Simulation summary

GaPbTi₆ (space group P6̄m2), +3% axial strain along [112̄0] at fixed cross-section by PET-OMat-S (machine-learned potential) => E_strain 5.995 meV atom⁻¹, uniaxial stress (+ tensile, − compressive) 3.406 GPa
RhAl3 (space group Pm-3m), +1% uniaxial strain along [111] by DFT-PBEsol => cell parameter a 3.856 Å, density 5.325 g/cm^3, average nearest-neighbour interatomic distance 2.715 Å, shortest bond length from Rh to its first coordination sphere 2.715 Å, maximum distance from Rh to its first-shell neighbors 2.739 Å, ⟨ε_⊥⟩ -0.331 %
L12 InPt₃ by MACE-MPA-0 (machine-learned potential) => bulk modulus K 189 GPa
CrLiS₂ (space group C2/m) by DFT (LDA) => maximum local spin moment 2.540 μB [measured: CrLiS2 (P-3m1): ordered moment 2.26 μB (for Cr, by neutron scattering)]
Al₂CoRh (space group P4/mmm) by DFT (LDA) => average volume per atom 12 A^3/atom
stishovite (O₂Si) by PET-OMAD-S (machine-learned potential) => arithmetic mean of the Voigt and Reuss shear moduli 202.7 GPa, E_VRH 490.3 GPa, elastic stiffness constant C11 399.6 GPa, elastic stiffness constant C12 192.4 GPa, elastic stiffness constant C13 179.9 GPa, elastic stiffness constant C33 686.9 GPa [measured: shear modulus 220 GPa (stishovite, 298 K, Voigt-Reuss-Hill average), Young's modulus 536.2 GPa (stishovite), C11 453 GPa (stishovite (rutile structure), 298 K), C12 211 GPa (stishovite (rutile structure), 298 K), C13 203 GPa (stishovite (rutile structure), 298 K), C33 762 GPa (single crystal, Brillouin scattering)]
NbO₆Sr₂Zr (space group P4/mmm), at 4 GPa by DFT-PBE => average volume per atom 14 A^3/atom
CoCuW₆ (space group Pm3̄) by DFT-PBEsol => average volume per atom 15 A^3/atom